Computed values

PBEsol gives Ag2GeS3 (Cc, no. 9) (-3% biaxial strain in the (001) plane) a calculated band gap of 0.26 eV. In the lab, unstrained Ag2GeS3 (Cmc21) shows a band gap of 1.98 eV (optical absorption edge). r²SCAN gives the hafnium tantalum germanide HfTaGe (P4/nmm, no. 129) (at 7.5 GPa) a calculated band gap of 0.00 eV. r²SCAN predicts that intermetallic MoPt4 (I4/m, no. 87) (+2.4% biaxial strain in the (001) plane) has a lattice constant a of 6.392 Å, a lattice constant c of 3.805 Å, a density of 18.71 g/cm³, a mean distance to the nearest neighbour of 2.745 Å, a shortest distance from Mo to its first shell of neighbours of 2.751 Å and a longest distance from Mo to its first shell of neighbours of 2.868 Å. PBEsol predicts that intermetallic Fe2Co3Al (P-3m1, no. 164) has a volume of 11.1 Å³ per atom. PBEsol predicts that intermetallic Fe2Ir4GaAl (P4/mmm, no. 123) has a lattice constant a of 4.229 Å, a lattice constant c of 5.986 Å, a density of 15.16 g/cm³ and a mean distance to the nearest neighbour of 2.588 Å. PET-OMAD-S (machine-learned potential) gives intermetallic Ba4In (I4/m, no. 87) an elastic constant C44 of 11.32 GPa, a Poisson's ratio (Hill average) of 0.203, a longitudinal speed of sound in a polycrystal of 2.108 km/s, a transverse speed of sound in a polycrystal of 1.286 km/s and an elastic Debye temperature of 115.1 K. PBEsol+DMFT predicts that intermetallic BaRh3Zn2 (P6/mmm, no. 191) has a largest lasting moment of a d shell in the paramagnet of 0.147 μB, a largest instantaneous moment of a d shell of 1.093 μB and a mass enhancement of the quasiparticles of 1.287. LDA predicts that alpha-TiAu (+0.8% uniaxial strain along [001]) has a volume of 16.1 Å³ per atom. Measurements on unstrained TiAu (Pm-3m) find a volume of 17.23 Å³/atom (diffraction). CHGNet 0.3.0 (machine-learned potential) predicts that V6Cr2Mo3In (Immm) (at 12 GPa) has a volume of 13.5 Å³ per atom. evGW0@r2SCAN gives Ge2SeTe (Pmn2_1, no. 31) (+1.2% biaxial strain in the (010) plane) a calculated band gap of 1.05 eV. PBEsol predicts that intermetallic Nb5MoCo4 (P4/mmm, no. 123) has a volume of 14.2 Å³ per atom. PET-OMat-S (machine-learned potential) gives intermetallic Ni2AuSn4 (R-3m, no. 166) (at 8 GPa) a volume of 18.8 Å³ per atom.